MS0 run on Ta3Nb2Au (space group P4/mmm) finished: volume = 17 Å³/atom
HSE06 hybrid DFT run on HfMoGe (space group Pnma), ε_[010] = +1.5%, uniaxial finished: volume = 17 Å³/atom
DFT (PBEsol) run on Al5P2As3 (space group Cm), at 6 GPa finished: volume = 20 Å³/atom
HSE06 hybrid DFT run on HgTlGaSnBr4 (space group Cm) finished: volume = 34 Å³/atom
r2SCAN+SOC run on Lu4Te3SeS3 (space group C2) finished: volume = 27 Å³/atom
DFT (PBEsol) run on LaAgMo2O8 (space group I-4), -1.5% biaxial strain in the (001) plane finished: volume = 13 Å³/atom
BEEF-vdW run on Ti3Au (space group P4/mmm), +1% (001) biaxial strain finished: volume = 17 Å³/atom; vs expt.: unstrained Ti3Au (Pm-3m): volume 17.83 Å³/atom (diffraction)
CHGNet 0.3.0+D3(BJ) (machine-learned potential) run on LiSO3F (space group C2/m), +1.5% (001) biaxial strain finished: volume = 12 Å³/atom; vs expt.: unstrained LiSO3F (C2/m): volume 13.50 Å³/atom (diffraction)
BEEF-vdW run on ordered Cd0.25Zn0.75Te0.25Se0.75 (space group Pm) finished: volume = 27 Å³/atom
optPBE-vdW run on Si5C2Ge3 (space group R3m), at 2 GPa finished: volume = 17 Å³/atom
PET-MAD-S 1.6+D3(BJ) (machine-learned potential) run on ordered BeHg0.5Zn0.5S2 (space group R3m) finished: volume = 18 Å³/atom
r2SCAN+D3(BJ) run on Hf2N2Se (space group P63/mmc) finished: volume = 15 Å³/atom
DFT-LDA run on Ge5SnS5Te (space group P3m1), -2.4% biaxial strain in the (0001) plane finished: volume = 21 Å³/atom
r2SCAN meta-GGA run on Ca2CuO3 (space group Immm) finished: volume = 12 Å³/atom; vs expt.: volume 12.56 Å³/atom (diffraction)
r2SCAN meta-GGA run on Pt2LiB (space group P-3m1) finished: volume = 14 Å³/atom
r2SCAN+SOC run on TiAgInSn (space group Pmmm) finished: volume = 20 Å³/atom